Simulation summary

| Crystal | Symmetry | System | Theory | Result | measured |
|---|---|---|---|---|---|
| Cu2SnTe3 | Imm2 | at 3 GPa | DFT (r2SCAN) | unit cell dimension a 4.288 Å; unit-cell parameter b 12.77 Å; c 5.973 Å; D_calc 6.382 g/cc; mean nearest-neighbour (NN) spacing 2.564 Å; d_min(Te–first shell) 2.524 Å | Cu2SnTe3 (Imm2): a = 4.274, b = 12.833 Å (powder XRD, on the paper's own axes); Cu2SnTe3 (cubic, F-43m) at ambient pressure: density 6.28 g/cm³ (calculated from X-ray cell) |
| ordered In0.5Ga0.5P0.25As0.75 | P3m1 | at 4 GPa | hybrid DFT (HSE06) | unit cell dimension a 4.039 Å; c 13.41 Å; D_calc 5.478 g/cc; mean nearest-neighbour (NN) spacing 2.452 Å; d_min(As–first shell) 2.416 Å; maximum distance from As to its first-shell neighbors 2.593 Å | - |
| Sn4SiGe5 | Imm2 | - | DFT (r2SCAN) | unit cell dimension a 4.236 Å; unit-cell parameter b 4.249 Å; c 30.20 Å; D_calc 5.292 g/cc; mean nearest-neighbour (NN) spacing 2.565 Å; d_min(Si–first shell) 2.484 Å | - |
| Cr3MoNb2 | R-3m | - | DFT (r2SCAN) | unit cell dimension a 4.960 Å; c 12.35 Å; D_calc 8.284 g/cc; mean nearest-neighbour (NN) spacing 2.627 Å; d_min(Nb–first shell) 2.907 Å; maximum distance from Nb to its first-shell neighbors 3.063 Å | - |
| Au2Pt3Rh3Zn4 | I4/mmm | -1.6% uniaxial strain along [001] | DFT (r2SCAN) | unit cell dimension a 4.241 Å; c 19.31 Å; D_calc 14.81 g/cc; mean nearest-neighbour (NN) spacing 2.615 Å; d_min(Rh–first shell) 2.574 Å; maximum distance from Rh to its first-shell neighbors 2.999 Å | - |
| Na2LiPSe4 | I-4 | - | DFT (r2SCAN) | unit cell dimension a 7.137 Å; c 7.801 Å; D_calc 3.341 g/cc; mean nearest-neighbour (NN) spacing 2.467 Å | - |
| ferroelectric LiNbO3 | R3c | - | DFT (r2SCAN) | unit cell dimension a 5.137 Å; c 13.89 Å; D_calc 4.641 g/cc; mean nearest-neighbour (NN) spacing 1.913 Å; average bond length from Li to its 6 closest atoms 2.144 Å | a = 5.147, c = 13.856 Å (stoichiometric), density 4.65 g/cm³ (single crystal, 298 K) |
| MoSi2-type AlCr2 | - | -1.6% biaxial strain in the (110) plane | DFT (r2SCAN) | unit cell dimension a 2.921 Å; c 8.501 Å; D_calc 6.000 g/cc; mean nearest-neighbour (NN) spacing 2.407 Å; d_min(Al–first shell) 2.570 Å; maximum distance from Al to its first-shell neighbors 2.921 Å | unstrained AlCr2 (C48 type, I4/mmm): a = 3.004, c = 8.647 Å; unstrained AlCr2 (I4/mmm): density 5.633 g/cm³ (X-ray) |
| Ca2SnTe3 | Immm | - | DFT (PBEsol) | unit cell dimension a 4.456 Å; unit-cell parameter b 6.302 Å; c 13.44 Å; D_calc 5.119 g/cc; mean nearest-neighbour (NN) spacing 3.151 Å | - |
| CaC2-type BaO2 | - | -1.5% uniaxial strain along [110] | hybrid DFT (HSE06) | unit cell dimension a 3.785 Å; D_calc 5.706 g/cc; mean nearest-neighbour (NN) spacing 1.881 Å; d_min(O–first shell) 1.469 Å; maximum distance from O to its first-shell neighbors 1.469 Å; average Poisson strain 0.419 % | unstrained BaO2 (I4/mmm): a = 3.78 Å (diffraction); unstrained BaO2 (tetragonal, I4/mmm): density 5.43 g/cm³ |
| kesterite Cu2Se4SnZn | I-4 | - | DFT (r2SCAN) | unit cell dimension a 5.699 Å; c 11.38 Å; D_calc 5.633 g/cc; mean nearest-neighbour (NN) spacing 2.440 Å | a = 5.68, c = 11.36 Å, density 5.643 g/cm³ (calculated from measured lattice parameters) |
| Cs3F4Tl | R3m | - | hybrid DFT (HSE06) | unit cell dimension a 8.545 Å; c 10.40 Å; D_calc 5.145 g/cc; mean nearest-neighbour (NN) spacing 2.718 Å; d_min(Tl–first shell) 2.430 Å; maximum distance from Tl to its first-shell neighbors 2.430 Å | - |
| PbAt2 | Cmc21 | - | r2SCAN+rVV10 | unit cell dimension a 4.613 Å; unit-cell parameter b 7.974 Å; c 14.54 Å; D_calc 7.791 g/cc; mean nearest-neighbour (NN) spacing 3.312 Å; average bond length from At to its 3 closest atoms 3.312 Å | - |
| Mo6Ta | R-3m | -2% biaxial strain in the (0001) plane | DFT (r2SCAN) | unit cell dimension a 4.393 Å; c 19.62 Å; D_calc 11.49 g/cc; mean nearest-neighbour (NN) spacing 2.693 Å; d_min(Ta–first shell) 2.712 Å; maximum distance from Ta to its first-shell neighbors 2.826 Å | - |
| AuBa2IO2 | R-3m | - | DFT (r2SCAN) | unit cell dimension a 4.379 Å; c 31.24 Å; D_calc 6.054 g/cc; mean nearest-neighbour (NN) spacing 2.475 Å | - |
| Ruddlesden–Popper O10Sr4Ti3 | - | +1.6% biaxial strain in the (110) plane | DFT (r2SCAN) | unit cell dimension a 3.918 Å; c 28.59 Å; D_calc 4.950 g/cc; mean nearest-neighbour (NN) spacing 2.124 Å; d_min(O–first shell) 1.959 Å; maximum distance from O to its first-shell neighbors 2.018 Å | unstrained O10Sr4Ti3 (Ruddlesden-Popper n=3, I4/mmm): a = 3.9 Å |
| Cs2Mg2S4Sr | C2/m | -1.6% biaxial strain in the (001) plane | hybrid DFT (HSE06) | unit cell dimension a 16.10 Å; unit-cell parameter b 4.185 Å; c 8.261 Å; D_calc 3.342 g/cc; mean nearest-neighbour (NN) spacing 2.727 Å; d_min(S–first shell) 2.379 Å | - |
| MoZn7 | Fm-3m | - | DFT (r2SCAN) | unit cell dimension a 7.701 Å; D_calc 8.052 g/cc; mean nearest-neighbour (NN) spacing 2.723 Å | - |
| HfIrCu | Cmcm | +1.6% biaxial strain in the (010) plane | DFT (r2SCAN) | unit cell dimension a 4.261 Å; unit-cell parameter b 8.925 Å; c 5.139 Å; D_calc 14.76 g/cc; mean nearest-neighbour (NN) spacing 2.641 Å; d_min(Ir–first shell) 2.642 Å | - |
| beta-F2Kr | P42/mnm | at 0.5 GPa | r2SCAN+rVV10 | unit cell dimension a 4.446 Å; c 5.666 Å; D_calc 3.611 g/cc; mean nearest-neighbour (NN) spacing 1.898 Å; d_min(Kr–first shell) 1.898 Å; maximum distance from Kr to its first-shell neighbors 1.898 Å | F2Kr (P42/mnm) at ambient pressure: a = 4.585, c = 5.827 Å (193 K); F2Kr (solid) at ambient pressure: density 3.24 g/cm³ |
| ordered In0.5Ga0.5Sb | P3m1 | - | DFT (r2SCAN) | unit cell dimension a 4.491 Å; c 22.03 Å; D_calc 5.540 g/cc; mean nearest-neighbour (NN) spacing 2.721 Å | - |
| ZrTiTe4 | P2/m | -2% uniaxial strain along [001] | r2SCAN+D3(BJ) | unit cell dimension a 6.634 Å; unit-cell parameter b 3.904 Å; c 6.603 Å; D_calc 6.308 g/cc; mean nearest-neighbour (NN) spacing 2.798 Å; d_min(Zr–first shell) 2.853 Å | ZrTiTe4 (P2/m): c = 6.55 Å (X-ray diffraction, on the paper's own axes) |
| CrMoSi4C6 | P3m1 | - | DFT (r2SCAN) | unit cell dimension a 3.098 Å; c 15.79 Å; D_calc 4.204 g/cc; mean nearest-neighbour (NN) spacing 1.901 Å | - |
| LiNbO3-type MgTiO3 | R3c | - | DFT (r2SCAN) | unit cell dimension a 5.067 Å; c 13.73 Å; D_calc 3.921 g/cc; mean nearest-neighbour (NN) spacing 1.895 Å; d_min(Ti–first shell) 1.858 Å; maximum distance from Ti to its first-shell neighbors 1.858 Å | a = 5.077, c = 13.716 Å (LiNbO3-type, quenched from 21 GPa and 1600 °C, measured at ambient pressure, powder X-ray diffraction); MgTiO3 (R-3): density 4 g/cm³ |